Q: What does r2SCAN meta-GGA give for InGa5AlP7 [R3m]?
A: The formation energy from the elements is -0.5 eV per atom.

Q: What does HISS give for tetragonal iron aluminum germanide (Fe$_{6}$AlGe) [No. 123] (remark: doubtful: it relaxed to a cell whose proportions differ from the given one's by over 8%)?
A: The magnetic moment is 2.2 μB/atom.

Task: estimate the HSE06+D3 result for rhombohedral LaH$_{2}$Br [No. 166] (at 1.5 GPa).
Answer: theoretical lowest direct bandgap 3.602 eV

Q: What does HSE06 hybrid DFT give for orthorhombic AuAgY$_{2}$Sr$_{2}$Se$_{6}$ [No. 38]?
A: The theoretical bandgap energy is 2.1 eV.

Q: What does DFT (PBEsol) give for rhombohedral indium tin lead antimonide (In$_{3}$Sn$_{2}$PbSb$_{3}$) [No. 146]?
A: The compression modulus is 42 GPa.

Task: estimate the r2SCAN meta-GGA result for Nb2RuNi [P4/mmm].
Answer: lattice constant a 4.006 angstrom, unit cell dimension c 3.709 angstrom, D$_{calc}$ 9.639 g/cm³ and mean nearest-neighbour distance 2.730 angstrom

Task: estimate the HLE16 result for InGaN2 [I-42d].
Answer: theoretical bandgap energy 1.3 eV
As measured, In0.5Ga0.5N (alloy, wurtzite, P63mc) has a band gap of 1.75 eV (film, 295 K, optical absorption).

Task: estimate the SevenNet-0+D3(BJ) (machine-learned potential) result for CaZnOSe [P63mc].
Answer: volume per atom 18 A^3/atom

Q: What does HSE06 hybrid DFT give for orthorhombic yttrium molybdenum oxide (YMoO$_{3}$) [No. 62] (-1.2% uniaxial strain along [001]) (remark: not the ground state)?
A: The magnetic moment is 0.6 μB/atom.

Q: What does SevenNet-0+D3(BJ) (machine-learned potential) give for AsFCl2 [Cm] (4.5 GPa)?
A: The lowest optical phonon frequency at Γ (imaginary shown as negative) is 87.28 cm-1.

Q: What does DFT (PBEsol) give for tetragonal W-Cu-Ni compound WCuNi$_{2}$ [No. 119]?
A: The ρ$_{0λ}$ averaged over transport directions is 10.34 10⁻¹⁶ Ω m², the basal-plane ρλ is 7.868 10⁻¹⁶ Ω m², the (ρλ)_c is 27.80 10⁻¹⁶ Ω m², the polycrystalline Poisson's ratio ν (Hill average) is 0.374, the longitudinal acoustic velocity (polycrystalline average) is 5.206 km/s and the S-wave velocity of the polycrystalline material is 2.333 km/s.

Q: What does HSE06 hybrid DFT give for tetragonal cobalt palladium silicide (CoPdSi) [No. 129]?
A: The volume per atom is 12 A^3/atom.

Q: What does mTASK give for monoclinic Ca$_{2}$CdRbCsO$_{4}$ [No. 8]?
A: The m$_{e}$* is 0.57 mₑ.

Task: estimate the SOGGA result for monoclinic Ti-Zn compound TiZn$_{5}$ [No. 10].
Answer: mean density of states in a window of roughly ±0.4 eV centred on E$_{F}$ 0.448 states/eV per atom

Task: estimate the SevenNet-0 (machine-learned potential) result for tetragonal erbium oxyfluoride (ErOF) [No. 129].
Answer: formation energy from the elements -3.8 eV per atom

Q: What does HSE06 hybrid DFT give for tetragonal Sr-Ti-Pt-Ga compound SrTiPt$_{2}$Ga [No. 119]?
A: The volume per atom is 20 A^3/atom.

Task: estimate the PET-OMAD-S (machine-learned potential) result for rhombohedral Ge$_{7}$Si$_{9}$ [No. 160].
Answer: orientation-averaged phonon thermal conductivity at room temperature 30.58 W/(m·K), lattice thermal conductivity κ$_{⊥}$ (normal to c) at room temperature 36.88 W/(m·K), κ$_{L}$,c(300 K) 17.98 W/(m·K) and average lattice thermal conductivity of the isotopically pure crystal at room temperature 33.72 W/(m·K)

Q: What does PET-MAD-S 1.6 (machine-learned potential) give for Hf3PbO8 [Immm]?
A: The maximum phonon frequency at Γ (simulation cell) is 773.0 cm-1.

Q: What does r2SCAN+D3(BJ) give for tetragonal K$_{2}$RbCsOI$_{2}$ [No. 107]?
A: The formation energy from the elements is -1.7 eV per atom.

Q: What does mBEEF give for monoclinic mercury hafnium titanium nitride (Hg$_{3}$HfTi$_{2}$N$_{6}$) [No. 12]?
A: The volume per atom is 14 A^3/atom.

Q: What does DD-r2SCANH give for Ac2O3 [P-3m1] (at 12 GPa)?
A: The theoretical bandgap energy is 6.0 eV.

Task: estimate the DFT-LDA result for tetragonal calcium magnesium hydride (CaMg$_{2}$H$_{6}$) [No. 123].
Answer: static dielectric constant 13

Task: estimate the r2SCAN meta-GGA result for Rb2NaZnF6 [Fm-3m].
Answer: formation energy from the elements -2.6 eV per atom

Task: estimate the HSE06 hybrid DFT result for tetragonal silicon ditelluride (SiTe$_{2}$) [No. 122].
Answer: theoretical lowest direct bandgap 2.255 eV